First-principles data

compound	system	method	volume [Å³ per atom]	experiment
anatase (TiO2)	biaxial ε∥ = -1%, (110) plane	Buckingham (force field)	11.2	unstrained TiO2 (I41/amd): volume 11.17 Å³/atom (diffraction)